compound, space group, system, lab value, theory, remark, result
barium silver arsenide (BaAgAs), P4/nmm, -, -, DFT (r2SCAN), -, formation enthalpy -0.82 eV/atom
Si(NH)–Si dimer terminated by H₃C (left) and H (right) at a strain of +1.5%, -, -, -, DFT (PBE), -, sum of the strain and steric energies 1.18 eV per dimer
lutetium oxyfluoride, F-43m, -, -, DFT (r2SCAN), -, crystal density 9.46 g/cc; formation energy ΔE_cp relative to the most competing phases 74 meV atom⁻¹; energy of cohesion 6.76 eV/atom
(110) InP substrate covered with 3 atomic planes of MgSe followed by Pd, -, -, -, our DFT code (PBE), -, Schottky barrier to the conduction band 1.06 eV; base-10 logarithm of the density of mid-gap states 12.80 per eV and cm²; work of separation per unit area 0.936 J m⁻²
Ge2TeS3, C2, -, -, r²SCAN+rVV10, -, net magnetic moment μ 0.00 μB/atom
thorium technetium boride (ThTc₂B₂), Fddd, -, -, DFT (r2SCAN), -, crystal density 9.73 g/cc; formation energy ΔE_cp relative to the most competing phases 44 meV atom⁻¹; energy of cohesion 6.56 eV/atom; total DOS at the Fermi energy 0.72 per eV per atom
"Pt₃In overlayer on Rh(111) (+1.5% strain, 170 °C)", -, -, -, VASP (RPBE), -, mean d-band energy -2.31 eV; minimum exchange energy with the second layer 0.33 eV; E_ad of CO -0.863 eV; adsorbate–substrate stretch frequency of on-top CO 474 cm-1; fractional coverage of CO 0.003 ML
La₂Au intermetallic, Pnma, -, -, DFT (r2SCAN), -, formation enthalpy -0.63 eV/atom
ScGaN2, R3m, -, -, HSE06+D3, -, net magnetic moment μ 0.00 μB/atom
actinium gallium germanide (AcGaGe), I-4m2, -, -, DFT (r2SCAN), -, formation enthalpy -0.77 eV/atom
Sc₂Au intermetallic, Pnma, (001) surface, -, DFT (r2SCAN), -, E_vac − E_F 3.02 eV
palladium thallium boride (Pd₆Tl₂B), P4/mmm, no spin, -, DFT (r2SCAN), -, crystal density 12.36 g/cc; energy of cohesion 4.14 eV/atom; total DOS at the Fermi energy 0.368 per eV per atom
strontium cobaltite, P6₃/mmc, -, -, r²SCAN+U, -, formation enthalpy -1.93 eV/atom
H|Si5|H at −0.5% strain with 24×10¹² holes per cm², -, -, -, "Our DFT code (LDA, charged gate)", -, Stark-induced change in the band gap -48 meV; voltage on the gate -2.16 V; capacitance equivalent thickness 1.72 nm
HfPt₃ intermetallic, P6₃/mmc, (10-13) surface, -, DFT (r2SCAN), -, E_vac − E_F 4.75 eV
BC₂N, Amm2, -, -, r²SCAN+rVV10, -, crystal density 2.30 g/cc; formation energy ΔE_cp relative to the most competing phases 246 meV atom⁻¹; energy of cohesion 7.08 eV/atom
lanthanum stannate pyrochlore, -, -, formation enthalpy = -3091 kJ/mol (drop solution calorimetry with the oxides' enthalpies), DFT (LDA), -, formation enthalpy -2.89 eV/atom
calcium copper arsenide (CaCuAs), P-6m2, -, -, DFT (r2SCAN), -, atomic volume 20.1 Å³/atom
potassium copper niobium selenide (K₂CuNbSe₄), Fddd, -, -, r²SCAN+rVV10, -, crystal density 4.03 g/cc; formation energy ΔE_cp relative to the most competing phases 8 meV atom⁻¹; energy of cohesion 4.02 eV/atom
"solid solution of 47 mol% GaAs in InAs, Zn-doped at a level of 10^18.17 cm⁻³, grown under hydrogen (10^−1 bar, 600 °C, anion share 0.6) and thermally annealed at 400 °C", -, -, -, VASP (PBEsol with hybrid band edges), "in holes, at the solubility limit", log10 of the doping limit in cm⁻³ 19.46
strontium magnesium hydride (Sr₆Mg₇H₂₆), C2/m, -, -, "r²SCAN+U ΔSCF, scaled to measurement", -, estimated position of the lowest-energy 4f–5d absorption of divalent europium 2.39 eV
H|Si2|Cl at +0.5% strain with 15×10¹² holes per cm², -, -, -, "VASP (PBE, rigid bands)", -, Stark-induced change in the band gap -31 meV; voltage on the gate -1.33 V; capacitance equivalent thickness 1.70 nm
K3WP3, Cmce, -, -, r²SCAN+rVV10, the magnetic order is undecided, maximum local magnetic moment 0.30 Bohr magnetons; spontaneous magnetization 0.00 T; modulus of the electron spin polarization P(E_F) 98 %; energy change from FM to the most stable non-FM ordering 0.0 meV per magnetic atom
Cu, Fm-3m, (111) surface, "work function = 4.9 eV (single crystal, (111) face, photoemission)", DFT (r2SCAN), -, E_vac − E_F 4.87 eV